## bismuth monotelluride [F-43m]
LDA results
calculated band gap: 0.0 eV

## Y3Sc2GaN6 [Pmm2]
MACE-MPA-0 (machine-learned potential) results
minimum optical phonon frequency ω_min at the Γ point (imaginary modes negative): -209.5 cm^-1

## C6HI2N3O6 [C2]
HSE06+D3 results
remark: doubtful
average electron effective mass: 3.89 m0

## Ag2Cu4Ni [R3m], at 10 GPa
PBEsol results
magnetization M: 0.0 μB per atom

## Ni2CuAl [Pmmn]
PBEsol results
ΔHf: -0.4 eV per atom
experimental value: Ni2CuAl (alloy, Pm-3m): formation enthalpy = -155.6 kJ/mol (high-temperature direct reaction calorimetry)

## AuNi5Pt4 [P4/mmm]
PBEsol results
remark: without LO-TO splitting
highest optical phonon frequency at Γ: 247 cm^-1

## Fe2O9RuSr3 [P-3m1]
PBEsol results
magnetization M: 0.6 μB per atom

## PtSe3TeZr [Cm]
HSE06+D3(BJ) results
remark: doubtful: it includes the strain energy of another functional's geometry
ΔHf: -0.8 eV per atom

## S3SeSnV [Ima2], -2% biaxial strain in the (001) plane
r²SCAN results
average DOS within approximately ±0.4 eV of the Fermi level: 0.460 states/eV per atom
spin polarisation in the vicinity of the Fermi level: 72.30 %
largest local magnetic moment (spin contribution): 1.200 μ_B
strain energy Es: 4.341 meV atom⁻¹
average in-plane normal stress (+ tensile, − compressive): -1.529 GPa

## Ge3Se8Sr2 [C2/m]
MACE-MPA-0 (machine-learned potential) results
remark: doubtful: it relaxed to a cell whose proportions differ from the given one's by over 8%
mean atomic volume: 27 A^3/atom

## ordered YSi0.5Ge0.5 [Amm2]
WC results
ΔHf: -1.0 eV per atom

## Co3Pt5 [Cmmm], no spin
LAK results
average DOS within approximately ±0.4 eV of the Fermi level: 1.783 states/eV per atom

## Ba2O5Sc2 [C2/m]
r²SCAN results
mean atomic volume: 17 A^3/atom

## NbO9Sr3TaZn [P3m1]
DD-PBE0 results
calculated minimum direct band gap: 5.295 eV

## C4H7I2NS2 [Cc], at 2.5 GPa
PBEsol+D3 results
harmonic average of the effective mass of holes over crystal directions: 1.740 m0

## FeRh4 [R-3m], at 12 GPa
PBEsol+DMFT results
largest persistent d-electron local moment in the paramagnet: 1.831 μ_B
instantaneous d-shell moment (maximum over sites): 2.464 μ_B
quasi-particle mass in units of the bare band mass: 2.252

## Ta5Ti4W [P4/mmm], at 3 GPa
HISS results
calculated band gap: 0.0 eV

## La2LiAuIn4 [Amm2]
AM05 results
average DOS within approximately ±0.2 eV of the Fermi level: 0.513 states/eV per atom

## BaAl2TiO6 [R-3], R-3 order with 33% unlike pairs
PBEsol results
mean atomic volume: 14 A^3/atom

## CN4SiSr2 [C2/m]
PBEsol results
ΔHf: -0.7 eV per atom

## Nb8Re [I4/mmm]
PBEsol results
mean atomic volume: 17 A^3/atom

## PoZr [P6_3/mmc], +1% uniaxial strain along [1-100]
MS1 results
mean atomic volume: 26 A^3/atom
experimental value: unstrained PoZr (P63/mmc): volume = 24.30 Å³/atom (diffraction)

## LaMnO6Sb [P312], at 6 GPa
HSE06 results
calculated band gap: 4.2 eV

## TiTaMoIr [F-43m]
PBEsol results
ΔHf: -0.6 eV per atom